Calculations on VPtGa (P-62m) with HSE06 yield a cell volume per atom of 15.2 Å³ per atom.

Calculations on Nb2Pb (I4/mmm) with PET-OMat-S (machine-learned potential) yield a cell volume per atom of 20.3 Å³ per atom.

Calculations on ordered YSc0.5Ga0.5N2 (R3m) with PBEsol yield a cell volume per atom of 12.3 Å³ per atom.

With AM05, we obtain for L12 TiPd3 (Pm-3m) (+1.5% equibiaxial strain in (111)) a cell volume per atom of 14.7 Å³ per atom. Measurements on unstrained TiPd3 (Pm-3m) find a volume of 13.94 Å³/atom (diffraction).

Calculations on HfV3O8 (Immm) with HSE06 yield a cell volume per atom of 10.4 Å³ per atom.

With r2SCAN, we obtain for ordered GeS0.4Te0.6 (Cm) a cell volume per atom of 25.6 Å³ per atom.

With r2SCAN, we obtain for CdZn2SeTe2 (P2) (uniaxial [010] strain of +1.2%) a cell volume per atom of 25.9 Å³ per atom.

With PBEsol, we obtain for Sc6Sb2PS3 (C2/m) a cell volume per atom of 19.6 Å³ per atom.

Calculations on Mg2NaInSe4 (Cm) with PBEsol yield a cell volume per atom of 27.7 Å³ per atom.

With HSE06, we obtain for Li3GdAs2 (P-3m1) a cell volume per atom of 17.7 Å³ per atom.

With HSE06, we obtain for NbRh3Ga2 (P4/mmm) a cell volume per atom of 14.1 Å³ per atom.

With PET-OMat-S (machine-learned potential), we obtain for BaMg2P2 (Fddd) a cell volume per atom of 25.7 Å³ per atom.

Calculations on Ga2AlAs3 (P3m1) with r2SCAN yield a cell volume per atom of 22.8 Å³ per atom.

With Stillinger-Weber (force field), we obtain for Zn5Se4Te (I-4m2) (+1% biaxial strain in the (100) plane) a cell volume per atom of 24.3 Å³ per atom.

With HSE06, we obtain for Bi2O2Te (I4/mmm) a cell volume per atom of 20.1 Å³ per atom.

Calculations on Sc2AsSe (C2/m) with HSE06 yield a cell volume per atom of 20.3 Å³ per atom.